Computed values

Formula; Symmetry; Case; Method; Volume [Å3/atom]; lab value
RuTlCsF6; F-43m, no. 216; -; SevenNet-l3i5 (machine-learned potential); 20.1; -
BiInNaCs; R3m, no. 160; -; PBEsol; 40.4; -
Cd3S2Te; Cm, no. 8; biaxially strained by +4.5% in the (001) plane; r²SCAN; 29.9; -
Sn2Au3Ag3; R3m, no. 160; -; PET-MAD-S 1.6 (machine-learned potential); 19.4; -
NiTeO; P4/nmm, no. 129; -; PBEsol; 17.5; -
HfCu2Tl2Se4; C2/m, no. 12; -; r²SCAN; 23.5; -
ZrCu2Cs2Te4; C222, no. 21; -; MACE-MPA-0 (machine-learned potential); 35.9; -
TiCs2ClBr5; I4mm, no. 107; -; PBEsol; 32.8; -
CuH4WNTe4; I-4; -; LDA; 18.9; -
K6AsBi; P-6m2, no. 187; biaxially strained by -0.5% in the (10-10) plane; WC; 40.0; -
6H hexagonal perovskite Ta2SrBa3O9; -; biaxially strained by +0.8% in the (0001) plane; PBEsol; 16.4; unstrained Ta2SrBa3O9 (P63/m): volume 16.35 Å³/atom (diffraction)
POI3; Pmn21, no. 31; uniaxially strained by +1.5% along [001]; HSE06+D3; 41.3; -
BaF2 (barium difluoride); P4/nmm, no. 129; -; HSE06; 18.4; BaF2 (Fm-3m): volume 19.86 Å³/atom (diffraction)
Zn4RbP3; R-3m, no. 166; -; r²SCAN; 20.6; Zn4RbP3 (P4/mmm): volume 20.74 Å³/atom (200 K, diffraction)
simple cubic barium bismuth oxide; -; -; PBEsol; 16.6; BaBiO3 (C2/m): volume 16.35 Å³/atom (diffraction)
hexagonal vanadium disilicide; -; uniaxially strained by -2% along [0001]; r²SCAN; 12.3; unstrained VSi2 (P6422): volume 12.82 Å³/atom (diffraction)